| formula | space group | expt. | functional | result |
|---|---|---|---|---|
| CsCl-type LaTe | - | LaTe (cubic, Fm-3m): density = 6.68 g/cm³ (theoretical density) | DFT (r2SCAN) | density 7.211 g/cm³; mean distance to the nearest neighbour 3.416 Å; lattice constant a 3.944 Å; shortest distance from La to another atom 3.416 Å |
| rocksalt LaO | Fm-3m, cubic | a = 5.145 Å (polycrystal, 295 K, synchrotron powder XRD) | DFT (PBE) | density 7.492 g/cm³; mean distance to the nearest neighbour 2.580 Å; lattice constant a 5.159 Å; mean distance from the La site to its 6 nearest neighbours 2.580 Å |
| Ta2NbP3 | P-3m1 | - | DFT (r2SCAN) | density 9.396 g/cm³; mean distance to the nearest neighbour 2.517 Å; lattice constant a 3.575 Å; lattice constant c 8.746 Å; mean distance from the P site to its 6 nearest neighbours 2.527 Å |
| Cd3S2Se | P-3m1, trigonal | - | DFT (r2SCAN) | density 6.284 g/cm³; mean distance to the nearest neighbour 2.754 Å; lattice constant a 3.911 Å; lattice constant c 9.581 Å; mean distance from the Cd site to its 6 nearest neighbours 2.766 Å |
| Ag2IBr | P4/mmm, tetragonal | - | DFT (PBE) | density 6.755 g/cm³; mean distance to the nearest neighbour 3.211 Å; lattice constant a 3.743 Å; lattice constant c 7.412 Å; mean distance from the Ag site to its 14 nearest neighbours 3.446 Å |
| Mg4TeO7 | F-43m, cubic | - | DFT (PBEsol) | density 3.518 g/cm³; mean distance to the nearest neighbour 1.915 Å; lattice constant a 8.600 Å; mean distance from the Mg site to its 4 nearest neighbours 1.942 Å |
| TiNb | R-3m | - | DFT (PBEsol) | density 6.931 g/cm³; mean distance to the nearest neighbour 2.794 Å; lattice constant a 9.144 Å; lattice constant c 5.589 Å |
| rocksalt SnSe | - | a = 6.02 Å (halite, 298 K); SnSe (Pnma): density = 6.18 g/cm³ (theoretical (fully dense) density) | DFT (PBEsol) | density 6.259 g/cm³; mean distance to the nearest neighbour 2.971 Å; lattice constant a 5.942 Å; mean distance from the Sn site to its 6 nearest neighbours 2.971 Å |
| Ca2PdO3 | Immm | - | DFT (PBE) | density 4.794 g/cm³; mean distance to the nearest neighbour 2.100 Å; lattice constant a 3.335 Å; lattice constant b 3.953 Å; lattice constant c 12.32 Å; mean distance from the Ca site to its 7 nearest neighbours 2.518 Å |
| BiAsSTe2 | R3m, rhombohedral | - | PBE+D3(BJ) | density 6.934 g/cm³; mean distance to the nearest neighbour 2.871 Å; lattice constant a 4.073 Å; lattice constant c 28.57 Å; mean distance from the As site to its 6 nearest neighbours 2.806 Å |
| Na4BN2Cl | P4/mmm, tetragonal | - | DFT (PBEsol) | density 1.333 g/cm³; mean distance to the nearest neighbour 2.066 Å; lattice constant a 4.792 Å; mean distance from the Na site to its 2 nearest neighbours 2.402 Å |
| BiPb2ScS6 | Fm-3m, cubic | - | DFT (PBEsol) | density 5.737 g/cm³; mean distance to the nearest neighbour 2.667 Å; lattice constant a 9.988 Å; mean distance from the Bi site to its 6 nearest neighbours 2.559 Å |